SevenNet-l3i5 (machine-learned potential) run on CoNi2Si6 (I4/mmm) finished: cell volume per atom = 13.1 Å³ per atom
PBE+D3(BJ) run on GeS2 (P42/nmc) (remark: doubtful) finished: static εr = 9.5
r2SCAN run on Co3MnNb2 (P63/mmc) finished: E_f = -0.08 eV atom⁻¹
PBEsol run on wüstite (FeO), +1.5% axial strain in the [111] direction finished: cell volume per atom = 9.6 Å³ per atom [expt.: unstrained FeO (Fm-3m): volume 10.12 Å³/atom (298 K, diffraction)]
PET-OMat-S (machine-learned potential) run on Co3Ge4Pd (Pm) finished: lowest zone-center optical phonon frequency (negative if imaginary) = 97.13 cm^-1
PBEsol run on BaYCuCoO5 (P4mm), +3% uniaxial strain along [100], other dimensions held (remark: doubtful: a control may not isolate what it is meant to, or may not be quite as described) finished: DOS within ~0.2 eV of EF = 0.454 states/eV per atom, DOS spin polarization near EF = -36.54 %, highest spin moment of any atom = 0.315 μ_B, strain energy Es = 12.01 meV per atom, uniaxial stress (+ tensile, − compressive) = 7.883 GPa
HSE06@PBE run on ordered W0.75Mo0.25S2 (P-6m2), (0001) in-plane biaxial strain of -2.25%, no out-of-plane cell relaxation finished: calculated energy band gap = 1.30 eV [expt.: W0.75Mo0.25S2 (alloy, P63/mmc): optical gap 1.9 eV (1 layer, reflectance contrast at room temperature)]
PW91 run on CuHf (Pm-3m) (remark: doubtful: it includes the strain energy of another functional's geometry) finished: relative total energy (Cm phase taken as zero) = 32.77 meV per atom
PBE run on O6Sc2SnSr (R32), under an applied pressure of 4 GPa finished: calculated min. direct gap = 1.379 eV
LDA run on PbF2 (Fm-3m) finished: calculated energy band gap = 4.13 eV [expt.: band gap 5.0 eV (CaF2 type, approximate)]
PBEsol run on cubic perovskite CsF3Hg (Pm-3m), (001)-plane biaxial strain: +1.2% finished: static εr = 16.1
r2SCAN run on beta-N4Sn3 (P63/m) (remark: without LO-TO splitting) finished: top zone-centre optical mode = 777 cm^-1
PBE run on CN7Zr8 (C2/m), +2.4% axial strain in the [100] direction finished: lattice parameter a = 21.22 Å, lattice parameter b = 3.339 Å, lattice parameter c = 5.618 Å, volumetric mass density = 7.036 g/cm3, ⟨dNN⟩ = 2.291 Å, shortest Zr–neighbor distance in the first coordination shell = 2.286 Å
LDA run on fluorite-type H2Sc (Fm-3m), (001)-plane biaxial strain: +2% finished: DOS within ~0.2 eV of EF = 0.254 states/eV per atom, avg. Fermi velocity vF = 5.300 10⁵ m/s
PBEsol run on Co2CuS4 (Fd-3m), under an applied pressure of 2.5 GPa finished: lowest zone-center optical phonon frequency (negative if imaginary) = 139.7 cm^-1
PBEsol run on Mn2S4Sn (Cmmm) finished: longest S bond length in the first coordination shell = 2.553 Å